crystal, symmetry, system, experiment, functional, remark, result
monoclinic GaAlBSb3, "Cm, #8", -, -, DFT-HSE06, -, cell volume per atom 25.3 Å³/atom
orthorhombic MgIn3Sc4Ni2, "Amm2, #38", -, -, MACE-MPA-0 (machine-learned potential), -, E_f -0.34 eV per atom
orthorhombic Pb2SnSTeSe, "Imm2, #44", -, -, MACE-MPA-0 (machine-learned potential), without LO-TO splitting, ω_max(Γ) 166 cm⁻¹
monoclinic LuAlNb2O8, "Cm, #8", -, -, DFT-PBEsol, without LO-TO splitting, ω_max(Γ) 899 cm⁻¹
white tin (Sn), -, -3% uniaxial strain along [110], "unstrained Sn (I41/amd): band gap 0 eV (a metal, no gap)", r2SCAN-L, -, calculated bandgap energy 0.00 eV
tetragonal Mn3FeAl4, "P4/mmm, #123", -, -, DFT-PBEsol, -, lattice constant a 2.830 angstrom; c-axis lattice parameter 12.20 angstrom; mass per unit volume 5.585 g/cm3; mean distance to the closest neighbouring atom 2.497 angstrom
cubic MgGeF6, "Fm-3m, #225", -, -, DFT-PBEsol, -, calculated bandgap energy 5.61 eV
Rb2CaThO4, P2/m, -, -, DFT-PBEsol, -, lowest ω_opt(Γ) (< 0 if imaginary) 52.22 cm⁻¹; direction-averaged optical dielectric constant 3.617; long-wavelength index of refraction (isotropic average) 1.902
triclinic Ta8MnMo, "P-1, #2", at 5 GPa, -, optB88-vdW, -, DOS within ~0.2 eV of E_F 0.902 states/eV per atom
monoclinic Ag3Cd2BiO6, "C2/m, #12", -, -, HSE12, -, cell volume per atom 15.6 Å³/atom
tetragonal Fe2CoGe, "P4/mmm, #123", +1% biaxial strain in the (100) plane, "unstrained Fe2CoGe (F-43m): saturation moment per atom 1.25 μB (polycrystal, 5 K, SQUID magnetometry at 5 T)", BEEF-vdW, -, net magnetization 1.33 Bohr magnetons per atom
tetragonal YCr2GeSi, "I4mm, #107", -, -, PET-OMat-S (machine-learned potential), not the ground state, E_f -0.40 eV per atom
tetragonal Cu2GaBTe4, "I-4, #82", -0.5% uniaxial strain along [100], -, DFT-PBEsol, -, calculated smallest direct gap 0.935 eV
tetragonal Nb2MoRu4Rh, "P4/mmm, #123", -, -, DFT-PBEsol, -, mass per unit volume 11.24 g/cm3; mean distance to the closest neighbouring atom 2.729 angstrom; lattice constant a 3.897 angstrom; c-axis lattice parameter 7.674 angstrom; mean distance between the rhodium site and the 14 closest atoms 2.891 angstrom
monoclinic MnGa2S2O2, "C2, #5", -, -, AM05, not the ground state, maximum spin magnetic moment on a single atom 3.918 Bohr magnetons
monoclinic SrInClBr2, "P21/m, #11", -2.4% biaxial strain in the (001) plane, -, DFT-HSE06, -, calculated bandgap energy 3.55 eV
rhombohedral TiNBr, "R-3m, #166", -3% uniaxial strain along [11-20], unstrained TiNBr (Pmmn): volume 18.26 Å³/atom (diffraction), MACE-MPA-0+D3(BJ) (machine-learned potential), -, cell volume per atom 16.7 Å³/atom
monoclinic Mg3Te2S, "Cc, #9", +0.75% biaxial strain in the (001) plane, -, DFT-r2SCAN, -, calculated smallest direct gap 2.862 eV
KCaSb, P63/mmc, -, -, PET-OMAD-S (machine-learned potential), -, "lowest ω_opt(Γ) (< 0 if imaginary) 76.03 cm⁻¹; κ_l,avg (300 K) 1.765 W m-1 K-1; in-plane (⊥ c) lattice thermal conductivity at 300 K 1.866 W m-1 K-1; c-axis component of the lattice thermal conductivity tensor at 300 K 1.564 W m-1 K-1; mean κ_lat of the monoisotopic crystal at T = 300 K 1.775 W m-1 K-1"
trigonal YScPd2Ga2, "P-3m1, #164", -, -, HSE03, -, DOS within ~0.2 eV of E_F 0.470 states/eV per atom
CsKS2, Imm2, -, -, SevenNet-0 (machine-learned potential), -, lowest ω_opt(Γ) (< 0 if imaginary) 69.98 cm⁻¹
Ba, Im-3m, +1.5% biaxial strain in the (001) plane, "unstrained Ba (Im-3m): volume 63.44 Å³/atom (300 K, diffraction)", DFT-HSE06, -, cell volume per atom 67.7 Å³/atom
Ti2PtS3Se3, P3m1, -, -, optB88-vdW, -, DOS within ~0.2 eV of E_F 0.181 states/eV per atom
rhombohedral CoPtF6, "R-3, #148", -1.6% biaxial strain in the (10-10) plane, -, DFT-HSE06, without LO-TO splitting, ω_max(Γ) 633 cm⁻¹
orthorhombic Sc2Co5NiB4, "Cmmm, #65", -, -, DFT-PBEsol, -, cell volume per atom 10.0 Å³/atom
monoclinic ScCuSe2, "C2/m, #12", -, -, DFT-r2SCAN, -, cell volume per atom 20.8 Å³/atom
monoclinic ZnBr3, "C2, #5", -, -, DFT-HSE06, -, transverse wave speed c_T in a polycrystalline solid 0.976 km s⁻¹; Debye temperature (elastic) 96.29 K
monoclinic As2Te5, "C2/m, #12", -, -, r2SCAN+D3(BJ), -, E_f 0.05 eV per atom
monoclinic In3AsS3, "Cm, #8", +3% uniaxial strain along [001], -, MACE-MPA-0+D3(BJ) (machine-learned potential), without LO-TO splitting, ω_max(Γ) 328 cm⁻¹
coloradoite (HgTe), -, -1.5% uniaxial strain along [110], unstrained HgTe (F-43m): volume 33.85 Å³/atom (diffraction), DFT-PBEsol, -, cell volume per atom 34.5 Å³/atom
hexagonal MgCo5, "P-62m, #189", -, -, DFT-HSE06, -, calculated bandgap energy 0.00 eV
C3IN, P21/m, -, -, BEEF-vdW, -, calculated smallest direct gap 3.373 eV